Within LDA, a (110)-oriented surface of InPbTe₂ (P4/mmm) (9.5 Å film) is found to have a work function Φ of 4.6 eV.
A 2D sheet of CuSnO₂ (P4mm) (1 layer) was studied in PBEsol+D3(BJ), where its work function Φ equals 4.9 eV.
A (112̄0)-oriented surface of hexagonal MnNiGe (8.2 Å film) was studied in LDA, where its work function Φ equals 5.0 eV.
Within PBE, a 2D sheet of Sn₂GeTe₃Se₃ (remark: doubtful) is found to have a work function Φ of 5.2 eV.
A (010)-oriented surface of Nb₂AsP (Imm2) (5.1 Å film) was studied in PBEsol, where its work function Φ equals 4.5 eV.
Within r²SCAN, a (100)-oriented surface of D022 VNi₃ (5.3 Å film) is found to have a work function Φ of 4.7 eV.
Within PBE, a (100)-oriented surface of FeB-type HfSi (Pnma) (6.9 Å film) is found to have a work function Φ of 2.9 eV.
A sheet of PbSiN2 (P3m1) (3 layers) was studied in PBE+D3(BJ) (remark: doubtful), where its work function Φ equals 5.9 eV.
A (110)-oriented surface of NaScHgCd (P4mm) (4.9 Å film) was studied in revPBE, where its work function Φ equals 2.0 eV.
The (010) surface of α-Bi2Pd (C2/m) (8.7 Å film) was studied in r²SCAN, where its work function Φ equals 4.3 eV.
Within PBEsol, a (112̄0)-oriented surface of hcp Ti (8.8 Å film) is found to have a work function Φ of 2.6 eV. Measurements on Ti (P63/mmc) find a work function of 4.3 eV (typical literature value).
Within optB88-vdW, a (001)-oriented surface of η-AuSn₄ (Ccce) (13.1 Å film) is found to have a work function Φ of 4.5 eV.
A (112̄0)-oriented surface of TaNbC₂ (P6̄m2) (5.5 Å film) was studied in BLYP, where its work function Φ equals 3.4 eV.
Within PBE+rVV10L, a (101̄0)-oriented surface of In (P6₃/mmc) (8.6 Å film) is found to have a work function Φ of 3.9 eV. In the lab, In (I4/mmm) shows a work function of 4 eV.
Within PBE, a (010)-oriented surface of TiSi (Cmmm) (16.7 Å film) is found to have a work function Φ of 3.6 eV.
A (100)-oriented surface of RhCuAl₄ (I422) (6.0 Å film) was studied in revPBE, where its work function Φ equals 4.1 eV.
Within AM05, a film with its surfaces parallel to the (101̄0) planes of PdCrSb₂ (about 7 Å thick, with As for the outermost Sb) is found to have a work function Φ of 4.7 eV.
Within PBE, a film with its surfaces parallel to the (100) planes of TaMo (about 10 Å thick, with W for the outermost Ta) is found to have a work function Φ of 3.9 eV.
Within PBEsol, a (100)-oriented surface of anti-Ruddlesden–Popper Ca₄As₂O (I4/mmm) (11.2 Å film) is found to have a work function Φ of 2.9 eV.
Within LDA, a (100)-oriented surface of TiTaSi₄ (C2/m) (20.4 Å film) is found to have a work function Φ of 4.4 eV.
The neutral Hf vacancy in a sheet of Hf₂ZrS₆ (36-atom cell) was studied in PBE (remark: doubtful: the cell's symmetry or starting geometry may have kept it from a lower structure), where its work function Φ equals 6.6 eV.
The (100) surface of HfCoNiSi2 (I-4m2) (5.5 Å film) was studied in PBE, where its work function Φ equals 4.3 eV.
Within rev-vdW-DF2, a 2D sheet of C (R3̄m) (1 layer) (remark: doubtful) is found to have a work function Φ of 4.4 eV. Measurements on C (P63/mmc) find a work function of 4.8 eV (film, 7 layers, Kelvin probe force microscopy in ultra-high vacuum).
Within r²SCAN, a (001)-oriented surface of VW₂Si₆ (Immm) (9.5 Å film) is found to have a work function Φ of 4.9 eV.